Simulation summary

According to DFT-LDA, Ba1 N1 Nb1 O2 (#99) has a theoretical smallest direct gap of 0.871 eV. According to r²SCAN, ordered Hf0.25Zr0.5Ti0.25O2 (#111) (biaxial ε∥ = -0.5%, (100) plane) has a volume of 10.8 Å³ per atom. According to PET-OMat-S (machine-learned potential), Au1 In2 Ni1 (#160) (with the lattice vectors of NiAuAg2) (remark: without LO-TO splitting) has a highest zone-center phonon frequency of 275 cm⁻¹. At the r²SCAN level, Mg3 Sn1 Te4 (#166) shows a formation energy of -0.79 eV per atom. At the WC level, As3 Ga2 In1 (#186) shows a theoretical band gap of 0.00 eV. According to MACE-MPA-0 (machine-learned potential), B2 NiMn (Pm-3m) (+4.5% uniaxial strain along [111], other dimensions held) (remark: without LO-TO splitting) has a highest zone-center phonon frequency of 220 cm⁻¹. At the r2SCAN+rVV10 level, Rb2NiO2 (I4/mmm) shows a volume of 22.0 Å³ per atom. As measured, Rb2NiO2 (I4/mmm) has a volume of 22.82 Å³/atom (diffraction). At the r²SCAN level, Si1 Sr1 Zn1 (#109) shows a density of states within about 0.2 eV of the Fermi level of 0.419 states/eV per atom, a Drude plasma energy (mean over directions) of 2.446 eV, a Drude plasma energy (in the basal plane) of 2.920 eV, a Drude plasma energy (along c) of 0.946 eV, a resistivity times mean free path, ρλ (mean over directions) of 32.38 10⁻¹⁶ Ω m² and a resistivity times mean free path, ρλ (in the basal plane) of 22.84 10⁻¹⁶ Ω m².